Simulation summary

- Ge1 O8 Ti2 Zr1 (space group P3, no. 143), at 8 GPa: GGA-PBE cell volume per atom 18 Å³ per atom
- Ag1 Cl1 S1 Sr1 (space group P4/nmm, no. 129): SevenNet-0 (machine-learned potential) cell volume per atom 24 Å³ per atom
- SbTe4 (space group P4/mcc): LDA (remark: doubtful) near-Fermi-level density of states (DOS, window half-width ≈ 0.2 eV) 0.430 states/eV per atom
- Mo (space group Fm-3m): r²SCAN cell volume per atom 16 Å³ per atom; vs lab value: Mo (Im-3m): volume = 15.58 Å³/atom (diffraction)
- BaPd2PAs (space group P4mm): revPBE (remark: doubtful: it includes the strain energy of another functional's geometry) formation energy from the elements -0.7 eV per atom
- Fe4 Ni1 (space group Fmmm, no. 69), ε_biax = -2% in the (001) plane: EAM (force field) cell volume per atom 11 Å³ per atom
- Al3 Hg1 Ni12 (space group P4/mmm, no. 123): PET-OMat-S (machine-learned potential) min. optical phonon freq. at Γ (imag. as negative) 69.26 1/cm
- Ni2 Pd3 Pt1 Si3 (space group Amm2, no. 38), +2% uniaxial deformation along [100]: PET-OMat-S (machine-learned potential) strain energy 1.121 meV atom⁻¹, uniaxial stress σ (positive in tension) 1.674 GPa
- In3 Na1 (space group Pm-3m, no. 221): GGA-PBE (remark: doubtful: the k-mesh, or the interpolation on it, may be too coarse) near-Fermi-level density of states (DOS, window half-width ≈ 0.2 eV) 0.498 states/eV per atom
- Ge1 Ni3 Pd3 Si2 (space group Pm, no. 6), -1.5% uniaxial deformation along [100]: PET-OMat-S (machine-learned potential) strain energy 1.091 meV atom⁻¹, uniaxial stress σ (positive in tension) -1.807 GPa
- N2 Sn1 Zn1 (space group P-6m2, no. 187): PBE+D3(BJ) mass density 5.925 g/cm^3, average nearest-neighbor distance ⟨dNN⟩ 1.994 angstrom, length of lattice vector a 3.453 angstrom, lattice parameter c 5.757 angstrom, mean bond length between the Sn site and its 3 nearest neighbours 1.994 angstrom
- α-Si3N4 (space group P31c), -1% uniaxial strain along [0001]: GGA-PBEsol strain energy 1.317 meV atom⁻¹, uniaxial stress σ (positive in tension) -3.886 GPa
- S3 Sn2 Te1 (space group P3m1, no. 156): PBE+D3(BJ) length of lattice vector a 3.750 angstrom, lattice parameter c 11.98 angstrom, mass density 5.248 g/cm^3, average nearest-neighbor distance ⟨dNN⟩ 2.661 angstrom
- Hg1 Se2 Te2 Zn3 (space group Pmm2, no. 25), ε_biax = +0.5% in the (001) plane: r²SCAN strain energy 0.229 meV atom⁻¹, mean in-plane stress (negative in compression) 0.307 GPa
- As1 Ga4 P3 (space group P-4m2, no. 115): SevenNet-l3i5 (machine-learned potential) formation energy from the elements -0.4 eV per atom
- ZrSe2, sheet: PBE+SOC calculated Eg^dir 0.923 eV
- Se2 Te2 V1 W1 (space group P-6m2, no. 187), AFM, alternating (10-10) planes: rev-vdW-DF2 net magnetic moment μ 0.0 Bohr magnetons per atom
- K3NaCr2O8 (space group P-3m1): GGA-PBEsol min. optical phonon freq. at Γ (imag. as negative) 17.69 1/cm, relative permittivity εr (electronic contribution, averaged over directions) 2.849, zero-frequency electronic refractive index (directional average) 1.688, double refraction (ne − no) 0.012; vs lab value: refractive index = 1.7361 (hexagonal, at 589 nm, along c)
- C5 Si3 Ta2 (space group P3m1, no. 156): LDA near-Fermi-level density of states (DOS, window half-width ≈ 0.2 eV) 0.296 states/eV per atom
- anti-K2NiF4-type Ca4As2O: GGA-PBEsol mass density 3.505 g/cm^3, average nearest-neighbor distance ⟨dNN⟩ 2.547 angstrom, length of lattice vector a 4.500 angstrom, lattice parameter c 15.26 angstrom, mean bond length between the As site and its 9 nearest neighbours 3.124 angstrom; vs lab value: a = 4.537 Å
- Al1 Ga2 P3 (space group Imm2, no. 44): GGA-PBE length of lattice vector a 3.895 angstrom, cell length b 11.68 angstrom, lattice parameter c 5.504 angstrom, mass density 3.439 g/cm^3, average nearest-neighbor distance ⟨dNN⟩ 2.382 angstrom
- Sb2 Si1 Zn1 (space group R3m, no. 160): MACE-MPA-0 (machine-learned potential) bulk modulus B0 45 GPa
- Ga1 Ni1 Zn2 (space group P4/mmm, no. 123), ε_biax = +0.5% in the (001) plane: GGA-PBE cell volume per atom 15 Å³ per atom
- monoclinic Co3Se4: r²SCAN net magnetic moment μ 0.2 Bohr magnetons per atom